{"formula": "weberite-type Y₃TaO₇", "sg": "C222₁, No. 20", "xc": "LDA", "theoretical smallest direct gap [eV]": 3.696}
{"formula": "In₄P₂AsSb", "sg": "P-4m2, No. 115", "xc": "MACE-MPA-0 (machine-learned potential)", "energy of formation [eV per atom]": -0.19}
{"formula": "MoSeTe", "sg": "P-6m2, No. 187", "case": "+3.6% biaxial strain in the (0001) plane, other dimensions held", "xc": "rev-vdW-DF2", "lowest optical phonon at the zone centre (negative if imaginary) [cm⁻¹]": 20.06}
{"formula": "orthorhombic PtSi", "sg": "Pnma", "case": "-3.6% biaxial strain in the (001) plane, other dimensions held", "xc": "r²SCAN", "mean distance to the nearest neighbour [Å]": 2.393, "shortest distance from Pt to its first shell of neighbours [Å]": 2.393, "longest distance from Pt to its first shell of neighbours [Å]": 2.858}
{"formula": "WMoO6", "sg": "Pm", "xc": "rVV10", "energy of formation [eV per atom]": -2.18}
{"formula": "cadmium mercury sulfide CdHgS₂", "sg": "R3m, No. 160", "xc": "HSE06@PBE", "theoretical smallest direct gap [eV]": 0.976}
{"formula": "Hf₂P₂S", "sg": "P-3m1, No. 164", "xc": "PBE", "elastic constant C44 [GPa]": 39.96, "Poisson's ratio (Hill average)": 0.303, "longitudinal speed of sound in a polycrystal [km/s]": 3.562, "transverse speed of sound in a polycrystal [km/s]": 1.894, "elastic Debye temperature [K]": 235.2}
{"formula": "yttrium tantalum oxide YTaO₄", "sg": "P-4m2, No. 115", "xc": "PBE0", "theoretical smallest direct gap [eV]": 5.058, "experimental value": "YTaO4 (C2/c): band gap = 5.0 eV (transmittance)"}
{"formula": "Ge₂Bi₂Te₅", "sg": "Cm, No. 8", "xc": "PBE", "volume [Å³ per atom]": 33.8}
{"formula": "MgTe", "sg": "F-43m", "xc": "PET-OMat-S (machine-learned potential)", "volume [Å³ per atom]": 34.5, "experimental value": "MgTe (P63mc): volume = 32.42 Å³/atom (diffraction)"}
{"formula": "barium titanium tin oxide Ba₂TiSnO₆", "sg": "Fm-3m, No. 225", "xc": "PBEsol", "remark": "doubtful", "theoretical smallest direct gap [eV]": 2.957}
{"formula": "Pd₃Ir₃GeSi₂", "sg": "P-6, No. 174", "xc": "MACE-MPA-0 (machine-learned potential)", "shear modulus (Hill average) [GPa]": 68.14, "Young's modulus (Hill average) [GPa]": 184.9, "elastic constant C11 [GPa]": 319.8, "elastic constant C12 [GPa]": 185.2, "elastic constant C13 [GPa]": 179.3, "elastic constant C33 [GPa]": 239.8}
{"formula": "hafnium niobium oxide Hf₂NbO₆", "sg": "P-3m1, No. 164", "xc": "PBEsol", "energy of formation [eV per atom]": -3.11}
{"formula": "aluminum indium nitride AlInN₂", "sg": "Cm, No. 8", "case": "-0.75% biaxial strain in the (001) plane", "xc": "PBEsol", "lowest optical phonon at the zone centre (negative if imaginary) [cm⁻¹]": 91.20}
{"formula": "tungsten iron nickel boride W₄FeNiB₄", "sg": "C2/m, No. 12", "case": "-1.5% biaxial strain in the (100) plane", "xc": "PBEsol", "volume [Å³ per atom]": 10.0}
{"formula": "niobium phosphide NbP", "sg": "I4₁md, No. 109", "case": "-3% biaxial strain in the (110) plane, other dimensions held", "xc": "PBE", "theoretical band gap [eV]": 0.00, "experimental value": "unstrained NbP (I41md): band gap = 0 eV (a metal, no gap)"}
{"formula": "PbFCl-type SrFBr", "case": "+3.6% shear strain between [001] and [110]", "xc": "PBEsol", "hole mass (harmonic mean over directions) [m_e]": 1.215, "energy relative to the unstrained cell [meV/atom]": 2.426, "shear stress [GPa]": 1.015}
{"formula": "magnesium zinc sulfide Mg₅ZnS₆", "sg": "C2/m, No. 12", "case": "-2% uniaxial strain along [100]", "xc": "r²SCAN", "energy relative to the unstrained cell [meV/atom]": 3.146, "uniaxial stress, positive in tension [GPa]": -2.923}
{"formula": "rutile HfO₂", "xc": "PBEsol", "theoretical band gap [eV]": 3.65, "experimental value": "HfO2 (amorphous): band gap = 5.7 eV (electron energy loss spectroscopy)"}
{"formula": "chalcopyrite CuAlSe₂", "sg": "I-42d, No. 122", "xc": "PBEsol", "remark": "doubtful", "static permittivity": 10.2, "experimental value": "static permittivity = 8.28 (in the basal plane, polarised infrared reflectivity)"}
{"formula": "Pb₆SSe₃Te₂", "sg": "Pm, No. 6", "case": "-1.5% uniaxial strain along [001]", "xc": "PBEsol", "remark": "doubtful: the gap is so narrow that the bands may be inverted", "hole mass (harmonic mean over directions) [m_e]": 0.096}
{"formula": "Ni5AgIn6", "sg": "Pmmm", "xc": "PBE", "longest distance from Ni to its first shell of neighbours [Å]": 2.825}
{"formula": "rock-salt InN", "case": "+0.75% biaxial strain in the (001) plane", "xc": "RPBE", "volume [Å³ per atom]": 13.4, "experimental value": "unstrained InN (P63mc): volume = 15.39 Å³/atom (diffraction)"}
{"formula": "GeSi2C2Sn", "sg": "Imm2", "case": "at 3 GPa", "xc": "LDA", "density of states within about 0.2 eV of the Fermi level [states/eV per atom]": 0.235}